First-principles data

Compound & Space group & Case & Theory & Remark & Result & observed \\
\hline
BHf3N2 & Immm & - & DFT-LDA & - & volume 11.8 Å^3/atom & - \\
Ag2CdSiS4 & I-42m & temperature: 300, carriers: electrons, doping: 19 & r2SCAN meta-GGA & - & effective polar optical phonon energy ħω_po 29 meV; longitudinal elastic stiffness given to AMSET 86 GPa & - \\
In2La & Imma & (103) surface & r2SCAN meta-GGA & - & E_vac − EF 3.72 eV & - \\
AlTa7 & Im-3m & - & r2SCAN meta-GGA & - & bulk modulus K 197 GPa & - \\
parakeldyshite (Na2O7Si2Zr) & - & - & r2SCAN meta-GGA & - & volume 12.4 Å^3/atom & volume 12.61 Å³/atom (diffraction) \\
BaO3Zn2 & Cmc21 & - & r2SCAN meta-GGA & - & ρ 5.87 g/cm^3; ΔE vs. competing phases 8 meV atom⁻¹; cohesive energy of the solid 4.30 eV per atom & - \\
Sr23LuZr4O32 & Cmmm & - & r2SCAN meta-GGA & - & G 58 GPa; elastic modulus (E) 143 GPa & - \\
SeTa2 & P4/nmm & - & r²SCAN+D4 & - & G 43 GPa; elastic modulus (E) 110 GPa & - \\
CuPt2Sr3 & Pnma & (201) surface & r2SCAN meta-GGA & - & specific surface energy 0.70 J m-2 & - \\
In2O7Pt2 & Fd-3m & ion: Cu, by: interstitial, directions: 1 & r²SCAN (on a learned potential's structures, which DFT didn't relax again where its forces were small, with any size correction from that potential's own relaxations) & - & lowest energy barrier for long-range migration of interstitial Cu 1.989 eV & - \\
Ge2Nb3 & P63/mcm & (10-10) surface & r2SCAN meta-GGA & - & specific surface energy 1.97 J m-2 & - \\
Mn2FeGa3 & Cmce & - & r2SCAN meta-GGA & - & volume 13.7 Å^3/atom & - \\
Mo2As3 & C2/m & - & r2SCAN meta-GGA & - & volume 17.4 Å^3/atom & - \\
Be3Te4Zn & I-42m & neutral Te-site vacancy (VTe) & r²SCAN+rVV10 & - & net moment change per monovacancy (ΔM_vac) 0.00 μ_B & - \\
Rb3InBi2 & Ibam & (010) surface & r²SCAN+rVV10 & - & VBM depth below vacuum 2.57 eV & - \\
V6MnGa & P4/mmm & - & r2SCAN meta-GGA & - & ρ 6.78 g/cm^3; ΔE vs. competing phases 90 meV atom⁻¹; cohesive energy of the solid 4.37 eV per atom; total DOS at the Fermi energy 0.95 per eV per atom & - \\
Cs2ZnSe2 & Ibam & - & HSE06 hybrid DFT & - & volume 36.5 Å^3/atom & - \\
ordered Mg0.25Cd0.75Te & P-43m & Ni interstitial (Ni_i) & r²SCAN+rVV10 & - & binding energy of an extra nickel atom to the host lattice -1.93 eV; ΔV_rel(Ni_i) 3.0 Å^3; Δμ_tot of the cell upon incorporation of a single Ni atom 0.00 μ_B & - \\
Zr3BiTe & P4/nmm & - & r²SCAN+rVV10 & - & ρ 7.94 g/cm^3; ΔE vs. competing phases 142 meV atom⁻¹; cohesive energy of the solid 5.15 eV per atom; total DOS at the Fermi energy 0.67 per eV per atom & - \\
T′-La2CuO4 & I4/mmm & (102) surface & r2SCAN meta-GGA & - & specific surface energy 0.97 J m-2 & - \\
Cd2O7P2 & P-1 & - & r2SCAN meta-GGA & - & ρ 4.93 g/cm^3; ΔE vs. competing phases -30 meV atom⁻¹; cohesive energy of the solid 4.75 eV per atom & density 4.886 g/cm³ (X-ray cell) \\
MnP-type AsFe & - & - & r2SCAN meta-GGA & - & magnetic moment per atom 0.00 Bohr magnetons per atom & - \\
Ag7Al3 & C2/m & slab: large & RPBE & - & adsorption energy of atomic oxygen at the GGA-RPBE level -0.819 eV & - \\
F48In8RuSc7 & R-3 & - & r2SCAN meta-GGA & - & volume 14.8 Å^3/atom & - \\
BiScTe3 & R3m & (01-18) surface & r²SCAN+D4 & - & specific surface energy 0.43 J m-2 & - \\
Fe5Ni3 & Cmmm & (221) surface & r2SCAN meta-GGA & - & E_vac − EF 4.79 eV & - \\
AlSe & R3m & - & HSE06 hybrid DFT & - & formation energy per atom -0.85 eV per atom & - \\
CuHgSe2 & I-42d & (116) surface & r²SCAN+rVV10 & - & specific surface energy 0.48 J m-2 & - \\
MgTe & F-43m & (110) surface & G₀W₀@r²SCAN, with the vacuum from r²SCAN & - & electron affinity χ at the G_0W_0 level 3.13 eV; IP (G0W0, most stable surface) 7.26 eV & - \\
Lu2Mn12P7 & P-6 & (10-10) surface & PET-MAD, on structures that it relaxed and DFT didn't & on the Mn2P side of (10−10), next to Mn & ΔE‡(H2* dissociation, MLIP//MLIP) 0.00 eV; MLIP transition-state energy for H2 dissociation on MLIP-relaxed structures -1.02 eV; co-adsorption energy of neighbouring H2 fragments from a machine-learning interatomic potential at its own optimised geometries -1.76 eV & - \\
Ba2La3Si7 & Cmcm & - & r2SCAN meta-GGA & - & magnetic moment per atom 0.00 Bohr magnetons per atom & - \\
Ti2W & P-3m1 & (0001) surface & r2SCAN meta-GGA & - & specific surface energy 2.25 J m-2 & - \\